Computed values

ZnSiN2 in P21/c was studied in r2SCAN, where its ε_∞ (isotropic average) equals 4.612 and its long-wavelength index of refraction (isotropic average) equals 2.147. In experiments on ZnSiN2 (Pna21), the refractive index is 2.205 (film, at 676.4 nm, along c, TE max guided mode, assumed to be n_z).

Within PBE, hexagonal titanium(IV) oxide in P6_222, No. 180 is found to have an ε_∞ (isotropic average) of 3.657. Measurements on TiO2 (rutile, P42/mnm) find an electronic permittivity of 7 (single crystal, direction not clearly stated).

TiC2O6 in C222 was studied in PBEsol, where its ε_∞ (isotropic average) equals 3.916.

Within PBE, B1 magnesium monoxide is found to have an ε_∞ (isotropic average) of 3.164, a long-wavelength index of refraction (isotropic average) of 1.779 and a birefringence (n_e − n_o) of 0.000. Measurements on MgO (Fm-3m) find an electronic permittivity of 2.95 (rocksalt, single crystal, 295 K, infrared reflectance) and a refractive index of 1.73 (periclase, single crystal, visible).

Within PBEsol, tetragonal Al2AsP in P-4m2, No. 115 (remark: doubtful) is found to have an ε_∞ (isotropic average) of 8.884 and a long-wavelength index of refraction (isotropic average) of 2.981.

orthorhombic YLaO2I2 in Imma, No. 74 was studied in PBE+D3(BJ), where its ε_∞ (isotropic average) equals 4.963 and its long-wavelength index of refraction (isotropic average) equals 2.228.

orthorhombic SiGeO4 in C222_1, No. 20 was studied in PBEsol, where its ε_∞ (isotropic average) equals 2.580 and its long-wavelength index of refraction (isotropic average) equals 1.606.

B6AsN5 in P31m was studied in PBEsol, where its ε_∞ (isotropic average) equals 5.875, its long-wavelength index of refraction (isotropic average) equals 2.424 and its birefringence (n_e − n_o) equals 0.056.

tetragonal lithium tetraselenophosphate in I-42m, No. 121 was studied in LDA, where its ε_∞ (isotropic average) equals 5.582 and its long-wavelength index of refraction (isotropic average) equals 2.363.

Within PBE, Ca2Be4AsP3 in Cm (remark: doubtful) is found to have an ε_∞ (isotropic average) of 9.803 and a long-wavelength index of refraction (isotropic average) of 3.131.

Within LDA, BaI2 in Pnma is found to have an ε_∞ (isotropic average) of 4.793 and a long-wavelength index of refraction (isotropic average) of 2.189.

rhombohedral Ge3Sn2SiN8 in R-3m, No. 166 was studied in PBE, where its ε_∞ (isotropic average) equals 7.510 and its long-wavelength index of refraction (isotropic average) equals 2.740.

Within r2SCAN, cubic K4BrCl3 in Pm-3m, No. 221 is found to have an ε_∞ (isotropic average) of 2.296, a long-wavelength index of refraction (isotropic average) of 1.515 and a birefringence (n_e − n_o) of 0.000.

Zr2SnPtS8 in C2/m was studied in PBE (remark: doubtful), where its ε_∞ (isotropic average) equals 9.707.

Rb2TeBr6 in Fm-3m was studied in r2SCAN, where its ε_∞ (isotropic average) equals 3.784, its long-wavelength index of refraction (isotropic average) equals 1.945 and its birefringence (n_e − n_o) equals 0.000.

rhombohedral GaAlLu2O6 in R3, No. 146 was studied in PBE, where its ε_∞ (isotropic average) equals 4.231, its long-wavelength index of refraction (isotropic average) equals 2.057 and its birefringence (n_e − n_o) equals -0.042.

Within LDA, orthorhombic InAlScYN4 in Pmm2, No. 25 is found to have an ε_∞ (isotropic average) of 8.548 and a long-wavelength index of refraction (isotropic average) of 2.924.

rhombohedral Au6AsPS6 in R3, No. 146 was studied in PBEsol, where its ε_∞ (isotropic average) equals 11.18 and its long-wavelength index of refraction (isotropic average) equals 3.343.

orthorhombic TiHfGe2O8 in Immm, No. 71 was studied in r2SCAN, where its ε_∞ (isotropic average) equals 4.847 and its long-wavelength index of refraction (isotropic average) equals 2.202.

Hf3ZrO8 in I-42m was studied in PBE, where its ε_∞ (isotropic average) equals 5.140, its long-wavelength index of refraction (isotropic average) equals 2.267 and its birefringence (n_e − n_o) equals -0.129.

Within PBE, cubic hafnium(IV) oxide in Fm-3m, No. 225 is found to have an ε_∞ (isotropic average) of 5.257, a long-wavelength index of refraction (isotropic average) of 2.293 and a birefringence (n_e − n_o) of 0.000. Experimentally, HfO2 (phase not stated) has an electronic permittivity of 4 (refractive index squared) and a refractive index of 1.95 (infrared).

Within PBEsol, MgAl2Se4 in Fd-3m is found to have an ε_∞ (isotropic average) of 7.001, a long-wavelength index of refraction (isotropic average) of 2.646 and a birefringence (n_e − n_o) of 0.000.

rhombohedral Al2BiScO6 in R3, No. 146 was studied in PBE, where its ε_∞ (isotropic average) equals 5.241, its long-wavelength index of refraction (isotropic average) equals 2.289 and its birefringence (n_e − n_o) equals -0.024.